Calculations on MnAgP in P-62m, #189 with MACE-MPA-0 (machine-learned potential) (remark: not the ground state) yield an E_f of 0.11 eV/atom. Calculations on WSSe in P3m1 with PBE+D3(BJ) yield a density of 8.742 g/cm³, a mean distance to the closest neighbouring atom of 2.463 Å, an a of 3.221 Å, a cell length c of 24.94 Å and a mean W-site bond distance (CN = 6) of 2.473 Å. Calculations on SrCaTa2O6 in I-42m with r2SCAN meta-GGA yield a density of states N(E) averaged over approximately EF ± 0.2 eV of 0.266 states/eV per atom. With DFT (PBEsol), we obtain for B5P3As2 in R3m, #160 (uniaxial ε_[0001] = +3%, ε⊥ = 0) a mean distance to the closest neighbouring atom of 2.002 Å, a shortest center-to-vertex distance in the P coordination polyhedron of 1.986 Å and a distance from P to its farthest first-shell neighbor of 2.007 Å. Calculations on SnSi2N4 in Imma with GFN1-xTB (tight binding) yield an average volume per atom of 9.7 Å^3/atom. Calculations on Sn3GeO4 in Cm, #8 with rVV10 yield an average volume per atom of 17.9 Å^3/atom. With rev-vdW-DF2, we obtain for iron monoselenide in P4/nmm, #129 (remark: doubtful) an average volume per atom of 18.2 Å^3/atom. In experiments on it, the volume is 19.65 Å³/atom (293 K, diffraction). With PBE+D3(BJ), we obtain for WReS4 in P-6m2, #187 a density of states N(E) averaged over approximately EF ± 0.2 eV of 0.578 states/eV per atom. With PBE+D3(BJ), we obtain for Hf3ZrS6Se2 in Cm, #8 (-1.2% biaxial strain parallel to (100)) a strain energy per atom of 3.728 meV/atom and an avg. in-plane stress (+ = tension) of -2.099 GPa. With r2SCAN meta-GGA, we obtain for Y2CdP2Br2 in R3m, #160 (under biaxial strain of +1.5% in the (0001) plane, other dimensions fixed) a strain energy per atom of 4.046 meV/atom and an avg. in-plane stress (+ = tension) of 1.542 GPa. Calculations on NbTa2CN2 in P-6m2, #187 with PET-OMAD-S (machine-learned potential) yield a G_Hill of 174.2 GPa, a polycrystalline Young's modulus (Hill) of 436.5 GPa, an elastic stiffness constant C11 of 500.1 GPa, an elastic stiffness constant C12 of 167.9 GPa, an elastic stiffness constant C13 of 169.0 GPa and an elastic stiffness constant C33 of 660.9 GPa. With DFT (PBE), we obtain for SrNi2Ge2 in I4/mmm, #139 (ε_[001] = +2%, uniaxial) a calculated band-gap energy of 0.00 eV. Experiment gives unstrained SrNi2Ge2 (ThCr2Si2 type, I4/mmm) a band gap of 0 eV (a metal, no gap). With DFT (PBEsol), we obtain for Zr4Ti3N7 in C2/m, #12 an E_f of -1.91 eV/atom. With DFT (PBEsol), we obtain for InGaAlP3 in P3m1 (+2% biaxial strain in the (0001) plane) (remark: without LO-TO splitting) a highest-frequency Γ mode without LO–TO splitting of 425 cm⁻¹. With EAM (force field), we obtain for NiAg in R-3m, #166 (pressure: 1.5 GPa) an average volume per atom of 14.4 Å^3/atom. With SCAN, we obtain for GaAlAsSb in R3m, #160 (+1% biaxial strain parallel to (0001)) a calculated band-gap energy of 0.00 eV. Calculations on ScZnInO4 in R3m, #160 ([0001]–[11-20] shear strain: +3%) with DFT-LDA yield a strain energy per atom of 1.850 meV/atom and a τ of 1.608 GPa. Calculations on TiSO5 in Pnma with r2SCAN meta-GGA (remark: doubtful) yield an electron effective mass m* of 1.11 m₀. Calculations on HfIrSi2 in Pmn2_1, #31 with DFT (PBE) yield a density of 11.51 g/cm³, a mean distance to the closest neighbouring atom of 2.550 Å, an a of 4.038 Å, a lattice parameter b of 5.772 Å, a cell length c of 5.284 Å and a mean Hf-site bond distance (CN = 15) of 3.062 Å. Calculations on orthorhombic perovskite sodium magnesium trifluoride (ε_[100] = +1.5%, uniaxial) with PBE+D3 yield a calculated Eg^dir of 6.594 eV. Calculations on In5ScN6 in Cm, #8 with HSE06 hybrid DFT yield a calculated Eg^dir of 1.297 eV. Calculations on stannous sulfide in P6_3/mmc, #194 with RPBE yield an E_f of -0.30 eV/atom. When SnS (Pnma) is measured, the formation enthalpy is -100 kJ/mol (298 K). Calculations on a 2D sheet of WMoSe4 with DFT (PBEsol) yield an ionization potential (IP) of 5.26 eV. With DFT (PBEsol), we obtain for MnFePd6 in Fm-3m, #225 a density of states N(E) averaged over approximately EF ± 0.2 eV of 0.827 states/eV per atom and a maximum local spin moment of 3.817 Bohr magnetons.